First-principles data

When O5 Pb2 Re1 (space group Ibam) is calculated with GGA-PBEsol, the volume is 15.8 Å³ per atom.

When tetragonal chromium monoboride (space group I41/amd) (without spin polarization) is calculated with r²SCAN, the volume is 8.2 Å³ per atom. In experiments on CrB (Cmcm), the volume is 8.50 Å³/atom (diffraction).

When Fe2 Rb1 Te3 (space group Cmcm) is calculated with r²SCAN+rVV10, the volume is 31.4 Å³ per atom.

When Ca2 Mn1 O6 Te1 (space group P21/c) is calculated with HSE06, the volume is 12.2 Å³ per atom.

When Fe2B (iron hemiboride) (space group Pnnm) is calculated with GGA-PBE, the volume is 10.0 Å³ per atom. In experiments on Fe2B (I4/mcm), the volume is 9.24 Å³/atom (diffraction).

When Fe2 Sc1 Si2 Ti1 (space group Pmn21) is calculated with GGA-PBE, the volume is 13.9 Å³ per atom.

We ran r²SCAN+rVV10 on Au1 Bi1 Na2 (space group Cmme) and found that its volume is 27.1 Å³ per atom.

When LiAsO3 (space group C2/c) is calculated with r²SCAN, the volume is 11.6 Å³ per atom. In experiments on it, the volume is 11.80 Å³/atom (diffraction).

When As5 Bi1 Si4 (space group P-3m1) is calculated with r²SCAN, the volume is 25.8 Å³ per atom.

We ran r²SCAN+U on F4 Mn2 O1 Pb1 (space group Imm2) and found that its volume is 14.4 Å³ per atom.

When Cs3Ag3P2 (space group P63/mmc) is calculated with r²SCAN, the volume is 33.3 Å³ per atom.

We ran r²SCAN on In4 Sc1 (space group Cmmm) and found that its volume is 23.4 Å³ per atom.